| crystal | space group | system | functional | remark | result | lab value |
|---|---|---|---|---|---|---|
| Cu<sub>2</sub>Ni<sub>4</sub>Sn<sub>3</sub>Sb<sub>3</sub> | R32 | - | PET-OMat-S (machine-learned potential) | - | transverse wave speed c<sub>T</sub> in a polycrystalline solid 2.132 km/s; Debye temperature (elastic) 272.2 K | - |
| Sn<sub>2</sub>GePb<sub>5</sub> | Cmm2 | +2% biaxial strain in the (001) plane | PET-OMAD-S (machine-learned potential) | - | volume per atom 37.6 A^3/atom | - |
| Lu<sub>2</sub>Ge<sub>2</sub>O<sub>7</sub> | C2/m | - | DFT-PBEsol | doubtful | hole eff. mass (directional harmonic avg.) 2.646 m_e | - |
| GaBNAs | P-6m2 | at 2 GPa | HSE06+D3(BJ) | doubtful: the gap is so narrow that the bands may be crossed or inverted | theoretical E<sub>g</sub> (direct) 0.437 eV | - |
| ZnHg<sub>4</sub>Se<sub>5</sub> | I-4m2 | - | Stillinger-Weber (force field) | - | lowest ω<sub>opt</sub>(Γ) (< 0 if imaginary) 34.50 cm^-1 | - |
| Fr<sub>2</sub>Li<sub>2</sub>Hg<sub>2</sub>TeSe<sub>3</sub> | C2 | - | DFT-PBEsol | doubtful | one-third of the trace of the high-frequency dielectric tensor 7.258; direction-averaged n(0) 2.694 | - |
| MnGa<sub>4</sub> | Im-3m | at 4 GPa | MACE-MPA-0 (machine-learned potential) | - | Γ-point frequency of the computational cell's topmost phonon branch 281.0 cm^-1 | - |
| Pd2Al | C2/m | - | DFT-r2SCAN | - | average DOS within approximately ±0.2 eV of the Fermi level 0.338 states/eV per atom | - |
| Fe<sub>4</sub>CoGa | P4/mmm | - | PET-OMat-S (machine-learned potential) | - | volume per atom 11.8 A^3/atom | - |
| tetragonal NaAcPb₂Se₄ | I4/mmm, tetragonal | - | B3PW91 | - | theoretical bandgap 1.78 eV | - |
| CdZnSi<sub>2</sub>Sb<sub>2</sub>P<sub>2</sub> | C2 | - | DFT (LDA) | - | formation energy from the elements -0.03 eV atom⁻¹ | - |
| In<sub>4</sub>P<sub>2</sub>BiSb | P3m1 | - | DFT (LDA) | - | theoretical bandgap 0.00 eV | - |
| Sc<sub>2</sub>Co<sub>3</sub>PtAg<sub>2</sub> | Fmmm | - | PET-OMat-S (machine-learned potential) | - | Debye temperature (elastic) 338.9 K | - |
| AgHg<sub>2</sub>GaO<sub>4</sub> | I-42m | - | SevenNet-0 (machine-learned potential) | - | bulk modulus B 92 GPa | - |
| ZrSnGe<sub>2</sub>O<sub>8</sub> | Imm2 | - | DFT-PBEsol | - | hole eff. mass (directional harmonic avg.) 1.583 m_e | - |
| LiCuAl<sub>2</sub>Se<sub>4</sub> | I-4 | - | DFT-PBEsol | - | bulk modulus B 55 GPa | - |
| Mg<sub>2</sub>CdZnSe<sub>4</sub> | P-4m2 | -1% biaxial strain in the (110) plane | DFT-PBEsol | - | E<sub>strained</sub> − E<sub>unstrained</sub> 0.797 meV per atom; average in-plane normal stress (+ tensile, − compressive) -0.503 GPa | - |
| NaBeAs | P-6m2 | - | PBEsol+D3(BJ) | doubtful | average electron effective mass 0.38 m_e | - |
| NbC | P-6m2 | - | DFT-r2SCAN | - | volume per atom 11.6 A^3/atom | NbC (Fm-3m): volume 11.16 Å³/atom (diffraction) |
| Sn<sub>2</sub>Bi<sub>2</sub>Te<sub>5</sub> | Cm | - | PET-OMat-S (machine-learned potential) | - | lowest ω<sub>opt</sub>(Γ) (< 0 if imaginary) 16.48 cm^-1 | - |
| TiMo<sub>3</sub>B<sub>4</sub> | Pmm2 | - | PET-OMAD-S (machine-learned potential) | - | lowest ω<sub>opt</sub>(Γ) (< 0 if imaginary) 149.0 cm^-1 | - |
| GeSn | P-6m2 | - | DFT-PBEsol | - | volume per atom 28.5 A^3/atom | - |
| Ba<sub>2</sub>SrCaCu | P4/mmm | - | optB86b-vdW | doubtful: it includes the strain energy of another functional's geometry | formation energy from the elements 0.01 eV atom⁻¹ | - |
| Mg3Zn3S2Se4 | Cm | -1% uniaxial strain along [010] | DFT-HSE06 | without LO-TO splitting | top zone-centre optical mode 350 cm^-1 | - |
| InGa<sub>4</sub>P<sub>2</sub>As<sub>3</sub> | R3m | - | DFT-PBEsol | - | transverse wave speed c<sub>T</sub> in a polycrystalline solid 2.894 km/s; Debye temperature (elastic) 338.1 K | - |
| CoB | P63/mmc | - | PET-OMat-S (machine-learned potential) | without LO-TO splitting | top zone-centre optical mode 741 cm^-1 | - |
| tetragonal Heusler FeRh<sub>2</sub>Sb | - | - | DFT-r2SCAN | - | net spin moment 0.90 μ_B/atom | FeRh2Sb (phase not stated): saturation moment per atom 0.7 μB (77 K, in 7 kOe) |
| CoAu2In2 | P3m1 | - | optPBE-vdW | - | net spin moment 0.20 μ_B/atom | - |
| LiTlS | P3m1 | +1.12% shear strain between [0001] and [1-100] | r²SCAN+D4 | - | theoretical bandgap 1.44 eV | - |
| GaAl<sub>2</sub>N<sub>3</sub> | P3m1 | -1% biaxial strain in the (0001) plane | DFT-HSE06 | - | theoretical bandgap 4.22 eV | GaAl2N3 (alloy, P63mc): band gap 4.87 eV (film, optical transmittance and reflectance) |
| In2GaAlP4 | Pm | -2% uniaxial strain along [010] | DFT-PBEsol | - | lowest ω<sub>opt</sub>(Γ) (< 0 if imaginary) 49.81 cm^-1 | - |
| CsBrF<sub>2</sub> | R-3m | - | vdW-DF-cx | - | volume per atom 22.9 A^3/atom | - |